DFT results

Compound  Symmetry  System  experiment  Functional  Remark  Result
TiAu$_4$  C2/m, No. 12  Cu incorporated on the Au sublattice, sublattice concentration 1/24  -  AM05  doubtful: it includes the strain energy of another functional's geometry  ΔE$_{sub}$ 0.26 eV
Zn4S3Se  Amm2  -  -  GGA-PBE  -  cell volume per atom 21.0 Å^3/atom
ordered Mg$_{0.75}$Zn$_{0.25}$S  P-6m2, No. 187  In incorporated on the Zn sublattice, sublattice concentration 1/4  -  MACE-MPA-0 (machine-learned potential)  -  ΔE$_{sub}$ 0.70 eV
LuLaTe$_6$  Amm2, No. 38  free-standing 2D crystal, 1L  -  PET-MAD-S 1.6 (machine-learned potential)  doubtful: it includes the strain energy of another functional's geometry  ΔH$_f$ -1.07 eV per atom
CrCl$_3$  -  free-standing 2D crystal  -  revPBE  -  highest spin magnetic moment among all atomic sites 2.862 Bohr magnetons
Nb$_3$Al$_5$  Pmmm, No. 47  neutral Al monovacancy (site 2 of 4), Nb-rich environment, 32 atoms per supercell  -  GGA-PBEsol  -  formation enthalpy 1.10 eV
(11-20)-oriented NiFe surface  P-6m2, No. 187  film 6.2 angstroms in thickness  -  r2SCAN+rVV10  -  work function 4.21 eV
ScInAlN3  P3m1  neutral Sc vacancy, 24-atom cell  -  B3LYP  doubtful  net magnetic moment of the simulation cell (spin only) 0.222 Bohr magnetons; highest spin magnetic moment among all atomic sites 0.209 Bohr magnetons
corundum-type In$_2$O$_3$  R-3c, No. 167  -  band gap = 3.0 eV (corundum type, approximate)  r²SCAN  -  calculated largest gap near E$_F$ 1.970 eV; calculated gap between the highest occupied and lowest unoccupied levels 1.970 eV
Co  -  (111) surface slab, thickness ~14 Å, Rh replacing the outermost Co atoms  -  LDA (VWN)  -  calculated VBM–CBM gap 0.00 eV
MgCdZn$_2$Te$_4$  Pmm2, No. 25  -  -  PET-MAD-S 1.6 (machine-learned potential)  -  cell volume per atom 31.3 Å^3/atom
(11-20)-oriented PbSiGe$_2$ surface  R3m, No. 160  film 6.3 angstroms in thickness  -  GGA-PBEsol  -  density of states within about 0.2 eV of the Fermi energy 0.277 states/eV per atom
HfZr3O8  Amm2  Nb substituting for Zr (site 2 of 2), 1 in 6  -  GGA-PBE  -  lattice parameter a 3.612 angstrom; unit-cell parameter b 7.220 angstrom; c 10.47 angstrom; avg. dopant–NN distance (4 neighbors) 2.007 angstrom; volume change per atom -0.797 %
YPaO4  I41/amd  (110) surface, 7.5 Å film  -  optB86b-vdW  -  ionization energy 5.11 eV
KLiTa2O6  R3  -  -  GGA-PBEsol  -  electron band mass 0.89 m0
(11-20)-oriented rhombohedral LaGaO$_3$ surface  R-3c, No. 167  film 8.4 angstroms in thickness  -  GGA-PBE  -  surface energy 0.88 J/m²
Al2GaAs3  I-4m2  (100) surface, 6.0 Å film  -  GGA-PBEsol  -  average nearest-neighbour interatomic distance 2.452 angstrom; slab thickness d between the centres of the outermost atoms 4.518 angstrom; closest atom–atom distance 2.434 angstrom
Sr$_3$VMnO$_8$  R3m, No. 160  neutral Sr monovacancy (site 1 of 3), supercell of 26 atoms  -  r²SCAN  doubtful: the moment doesn't fit the electron count, so bands are partly filled on this k-mesh  net magnetic moment of the simulation cell (spin only) 2.125 Bohr magnetons; highest spin magnetic moment among all atomic sites 1.155 Bohr magnetons
Cu$_2$SnBi  P-6m2, No. 187  -  -  PET-OMat-S (machine-learned potential)  without LO-TO splitting  highest Γ-point phonon frequency 212 cm-1
Pt$_4$SSe$_4$Te$_3$  Pm, No. 6  -  -  DFT-LDA  -  density of states within about 0.4 eV of the Fermi energy 0.513 states/eV per atom
Sn$_3$S$_2$Se$_4$  C2/m, No. 12  free-standing 2D crystal, 1L  -  GGA-PBE  -  ionization energy 5.83 eV
(110)-oriented fcc Al surface  -  film 11.4 angstroms in thickness  work function = 4.28 eV (fcc, (110) face)  r²SCAN  -  work function 4.17 eV
TaWMo  I4mm, No. 107  Nb incorporated on the Ta sublattice, sublattice concentration 1/9  -  PET-OMat-S (machine-learned potential)  -  ΔE$_{sub}$ 0.20 eV
Al$_7$P$_3$As$_2$Sb$_2$  R3m, No. 160  neutral Sb monovacancy (site 1 of 2), 56 atoms per supercell, pure elements as reference  -  MACE-MPA-0+D3(BJ) (machine-learned potential)  -  formation enthalpy 1.86 eV
SnSeS  P1, No. 1  -  -  PBE+D3(BJ)  -  lattice parameter a 6.499 angstrom; unit-cell parameter b 6.500 angstrom; c 7.002 angstrom; ρ 5.279 g cm⁻³; average nearest-neighbour interatomic distance 2.626 angstrom; average layer spacing d$_{avg}$ 5.926 angstrom
(010)-oriented RuTeSe surface  Pmn2$_1$, No. 31  film 6.2 angstroms in thickness  -  GGA-PBEsol  -  surface energy 1.18 J/m²
ordered Sn$_{0.5}$Si$_{0.5}$O$_2$  P-42$_1$m, No. 113  neutral Si monovacancy, supercell of 24 atoms  -  r²SCAN  -  net magnetic moment of the simulation cell (spin only) 4 Bohr magnetons; highest spin magnetic moment among all atomic sites 0.621 Bohr magnetons
wurtzite MgS  P6$_3$mc, No. 186  -  -  r²SCAN  -  calculated largest gap near E$_F$ 4.162 eV; calculated gap between the highest occupied and lowest unoccupied levels 4.162 eV
GeSiO4  Cc  (010) surface, 4.4 Å film  -  HSE06@PBE  -  electron affinity χ 3.62 eV
cubic Mg$_2$Ge  -  Al incorporated on the Ge sublattice, sublattice concentration 1/8  -  GGA-PBE  -  calculated gap between the highest occupied and lowest unoccupied levels 0.000 eV
ordered Cd$_{0.5}$Zn$_{0.5}$Cl$_2$  P2/m, No. 10  free-standing 2D crystal, 1L  -  PBE+D3(BJ)  -  electron affinity χ 3.76 eV
hexagonal H$_2$CdO$_2$  -  free-standing 2D crystal, 1L  H2CdO2 (P-3m1): band gap = 4.45 eV (nanostructure, 40 nm, optical absorption)  r²SCAN  -  calculated VBM–CBM gap 2.90 eV